| Compound | Symmetry | System | measured | Functional | Mean atomic volume [A^3/atom] |
|---|---|---|---|---|---|
| FeSi | Pm-3m | -2% biaxial strain in the (110) plane | - | LDA | 10 |
| wurtzite BP | - | -0.8% uniaxial strain parallel to [0001] | unstrained BP (F-43m): volume = 11.77 Å³/atom (diffraction) | PET-OMAD-S+D3(BJ) (machine-learned potential) | 11 |